DFT results

PBE+D3(BJ) gives the point defect Nb_W (next to 6 Se) in MoWSSe3 [P3m1] (16.7% Nb doping) an a of 3.259 angstrom, a c of 25.00 angstrom, an avg. dopant–NN distance (6 neighbors) of 2.555 angstrom and a per-atom volume change ΔV/V_0 of 0.205 %.
DFT (r2SCAN) predicts that the point defect Cl_S (site 3 of 3) in LaKSiS4 [P21/m] (6.25% Cl doping) has an a of 6.676 angstrom, a unit-cell edge length b of 6.629 angstrom, a c of 8.644 angstrom, a mean nearest-neighbor distance d_NN of the dopant site of 2.262 angstrom and a per-atom volume change ΔV/V_0 of 0.547 %.
DFT-PBE gives the point defect C_Ge (site 2 of 2) in GeSi5 [P3m1] (1/6 substitution) an a of 3.854 angstrom, a c of 18.86 angstrom, an avg. dopant–NN distance (4 neighbors) of 2.011 angstrom and a per-atom volume change ΔV/V_0 of -3.777 %.
DFT-PBEsol gives ordered TiGe0.5Si1.5 [C2] an a of 4.821 angstrom, a unit-cell edge length b of 8.277 angstrom, a c of 4.918 angstrom, a density ρ of 4.904 g/cm3, a mean nearest-neighbor separation of 2.549 angstrom and a conventional unit cell angle β of 119.3 degrees.
DFT-PBEsol predicts that hcp Y [P63/mmc] has an a of 3.593 angstrom, a c of 5.592 angstrom, a density ρ of 4.722 g/cm3, a mean nearest-neighbor separation of 3.482 angstrom and a minimum nearest-neighbour distance of 3.482 angstrom. Experimentally, it has a = 3.65 Å (hexagonal) and a density of 4.47 g/cm³ (hcp, 293 K).
DFT-PBE predicts that HfSn2GeN4 [Cm] has an a of 9.531 angstrom, a unit-cell edge length b of 5.897 angstrom and a c of 5.336 angstrom.
DFT (r2SCAN) gives the point defect Zn_P in Cs3P2Cl9 [P-3m1] (1/4 substitution) an a of 7.358 angstrom, a c of 9.002 angstrom, an avg. dopant–NN distance (3 neighbors) of 2.180 angstrom and a per-atom volume change ΔV/V_0 of 0.043 %.
DFT-PBE predicts that the hafnium zirconium nitride HfZr5N6 [C2/m] has an a of 14.14 angstrom, a unit-cell edge length b of 3.243 angstrom, a c of 6.483 angstrom, a density ρ of 8.245 g/cm3, a mean nearest-neighbor separation of 2.273 angstrom and a conventional unit cell angle β of 103.2 degrees.
DFT-PBEsol predicts that Cs2SnI6 [Fm-3m] has an a of 11.56 angstrom, a density ρ of 4.931 g/cm3, a mean nearest-neighbor separation of 3.142 angstrom and a minimum nearest-neighbour distance of 2.873 angstrom. In experiments on it, a = 11.628 Å (293 K, diffraction).
DFT-PBE predicts that the point defect Mg_Al (next to 4 As) in Al2In3As4Sb [Cm] (1/6 substitution) has an a of 7.440 angstrom, a unit-cell edge length b of 4.300 angstrom, a c of 17.97 angstrom, an avg. dopant–NN distance (4 neighbors) of 2.657 angstrom and a per-atom volume change ΔV/V_0 of 0.316 %.
DFT-PBEsol predicts that ordered Si0.5Ge0.25Sn0.25 [P-6m2] has an a of 4.052 angstrom and a c of 13.45 angstrom.
r²SCAN+D3(BJ) gives Cl substituting for S (site 3 of 5) in WMo3S5Se3 [Pm] (1 in 10) an a of 5.577 angstrom, a unit-cell edge length b of 3.229 angstrom, a c of 12.66 angstrom, an avg. dopant–NN distance (3 neighbors) of 2.533 angstrom and a per-atom volume change ΔV/V_0 of 0.400 %.
DFT-PBE predicts that the point defect In_Ag in 2H-Ag (4.17% In doping) has an a of 2.938 angstrom, a c of 4.834 angstrom, an avg. dopant–NN distance (12 neighbors) of 2.966 angstrom and a per-atom volume change ΔV/V_0 of 0.967 %.
PBE+D3(BJ) gives the point defect Ti_Mo in MoWS2Se2 [P3m1] (1/4 substitution) an a of 3.235 angstrom, a c of 12.29 angstrom, an avg. dopant–NN distance (6 neighbors) of 2.459 angstrom and a per-atom volume change ΔV/V_0 of 0.230 %.
DFT-PBE predicts that ordered SnS1.75Se0.25 [R3m] has an a of 7.533 angstrom and a c of 18.23 angstrom.
DFT-PBE predicts that the point defect As_O (5-fold site) in barium strontium titanium oxide BaSrTi2O6 [I4mm] (16.7% As doping) has an a of 5.764 angstrom, a c of 10.41 angstrom, an avg. dopant–NN distance (2 neighbors) of 2.614 angstrom and a per-atom volume change ΔV/V_0 of 32.31 %.
DFT-PBE gives the magnesium fluoride MgF2 [Pa-3] an a of 5.011 angstrom, a density ρ of 3.289 g/cm3, a mean nearest-neighbor separation of 2.047 angstrom and a minimum nearest-neighbour distance of 2.047 angstrom. When MgF2 (tetragonal, P42/mnm) is measured, the density is 3.177 g/cm³ (single crystal, 298 K).
DFT-PBEsol predicts that Zr4CAs4 [I4/mmm] has an a of 4.634 angstrom, a c of 21.52 angstrom, a density ρ of 4.863 g/cm3, a mean nearest-neighbor separation of 2.501 angstrom and a minimum nearest-neighbour distance of 2.317 angstrom.
DFT-PBE predicts that In6AsSb5 [P-4m2] has an a of 4.660 angstrom and a c of 19.56 angstrom.
DFT-PBEsol predicts that N substituting for O (site 2 of 3) in theta-Al2O3 [C2/m] (5.56% N) has an a of 11.92 angstrom, a unit-cell edge length b of 2.933 angstrom, a c of 5.609 angstrom, an avg. dopant–NN distance (3 neighbors) of 1.850 angstrom and a per-atom volume change ΔV/V_0 of 0.907 %.
DFT (r2SCAN) predicts that O substituting for N (site 5 of 8) in SiGe5N8 [Pm] (6.25% O) has an a of 8.008 angstrom, a unit-cell edge length b of 3.070 angstrom, a c of 8.022 angstrom, an avg. dopant–NN distance (3 neighbors) of 1.891 angstrom and a per-atom volume change ΔV/V_0 of 1.660 %.
DFT-PBEsol gives GeSi2O6 [C2] an a of 8.664 angstrom, a unit-cell edge length b of 4.932 angstrom and a c of 5.512 angstrom.
DFT-PBEsol gives the gallium aluminum nitride Ga2AlN3 [P3m1] an a of 3.154 angstrom and a c of 7.725 angstrom.
DFT-PBEsol gives SnCa6GeO2 [Fm-3m] an a of 9.443 angstrom.
DFT-PBE gives the Fe-Ga compound FeGa3 [P42/mnm] an a of 6.281 angstrom and a c of 6.581 angstrom. In the lab, it shows a = 6.263, c = 6.556 Å (tP16).
DFT-PBEsol gives the yttrium scandium aluminum nitride YScAlN3 [Imm2] an a of 3.142 angstrom, a unit-cell edge length b of 4.630 angstrom, a c of 9.442 angstrom, a density ρ of 4.905 g/cm3, a mean nearest-neighbor separation of 2.153 angstrom and a mean Al–neighbor distance (6 nearest neighbors) of 2.189 angstrom.
DFT (r2SCAN) predicts that the point defect Si_As (site 1 of 2) in Al4NAs2Sb [Pmm2] (1/8 substitution) has an a of 3.893 angstrom, a unit-cell edge length b of 3.807 angstrom, a c of 10.89 angstrom, an avg. dopant–NN distance (4 neighbors) of 2.377 angstrom and a per-atom volume change ΔV/V_0 of 0.003 %.
DFT-PBEsol predicts that HfMoAs2 [Imm2] has an a of 3.341 angstrom, a unit-cell edge length b of 3.534 angstrom and a c of 11.73 angstrom.
r²SCAN+D3(BJ) gives ordered Sb2S1.5Se1.5 [Pmn21] an a of 3.909 angstrom, a unit-cell edge length b of 11.73 angstrom, a c of 11.38 angstrom, a density ρ of 5.219 g/cm3, a mean nearest-neighbor separation of 2.561 angstrom and a mean interlayer distance of 5.868 angstrom.
DFT-PBE gives the point defect Ga_Co in AlCo4SiO8 [I-4m2] (1/8 substitution) an a of 5.824 angstrom, a c of 8.178 angstrom, an avg. dopant–NN distance (6 neighbors) of 2.015 angstrom and a per-atom volume change ΔV/V_0 of 0.016 %.
DFT (LDA) predicts that the Ti-Ni-Cu compound TiNiCu [I4mm] has an a of 3.062 angstrom and a c of 7.727 angstrom.
r²SCAN+D3(BJ) predicts that the point defect Cl_S (site 5 of 7) in Mo2W2S7Te [P3m1] (1/21 substitution) has an a of 3.217 angstrom, a c of 25.12 angstrom, an avg. dopant–NN distance (3 neighbors) of 2.530 angstrom and a per-atom volume change ΔV/V_0 of 0.146 %.